DFT results

Q: What does PET-MAD-S 1.6+D3(BJ) (machine-learned potential) give for Cd2SeTe [P3m1]?
A: The Θ_D (elastic) is 135.0 K.

Task: estimate the r2SCAN result for Bi2SnCaO8 [Cmm2].
Answer: ρ_calc 7.111 g/cm^3 and mean nearest-neighbour (NN) spacing 2.102 Å

Q: What does rVV10 give for IrTeBr [Pmmn]?
A: The N(E) within ~0.2 eV of E_F is 0.219 states/eV per atom, the isotropic shear modulus μ (Hill approximation) is 23.80 GPa, the Hill Young's modulus E_H is 59.84 GPa and the VRH Poisson's ratio is 0.257.

Task: estimate the PBEsol result for monoclinic BaBiO3 [C2/m] (at 12 GPa).
Answer: volume per atom 15.0 Å^3/atom
In experiments on BaBiO3 (C2/m) at ambient pressure, the volume is 16.35 Å³/atom (diffraction).

Q: What does MS2 give for ZrTe3 [P4/nmm]?
A: The calculated VBM–CBM gap is 0.00 eV.
Experiment gives ZrTe3 (monoclinic, P21/m) a band gap of 0 eV (a metal, no gap).

Q: What does HSE06 give for Co2Cr2VNb3 [Cmmm]?
A: The N(E) within ~0.4 eV of E_F is 0.581 states/eV per atom.

Task: estimate the r2SCAN result for Rb2CaMgSb2 [P-4m2] (+1% uniaxial strain along [001]) (remark: doubtful).
Answer: hole effective mass (harmonic mean over directions) 0.880 m_e

Task: estimate the Stillinger-Weber (force field) result for Zn5HgS5Se [P3m1].
Answer: bulk elastic modulus 83 GPa

Q: What does PBEsol give for AlCrLa2O6 [P4/mmm] (remark: not the ground state)?
A: The electron effective mass m* is 0.63 m_e.

Q: What does r2SCAN give for Mn2Ge [P-62m]?
A: The N(E) within ~0.2 eV of E_F is 0.397 states/eV per atom, the spin polarization ratio near the Fermi energy is -44.51 % and the maximum local spin moment is 3.234 Bohr magnetons.

Q: What does PET-OMat-S (machine-learned potential) give for NbWIrCu [Pmm2]?
A: The volume per atom is 15.2 Å^3/atom.

Q: What does PBEsol give for Ti5As3 [P63/mcm]?
A: The N(E) within ~0.4 eV of E_F is 0.912 states/eV per atom.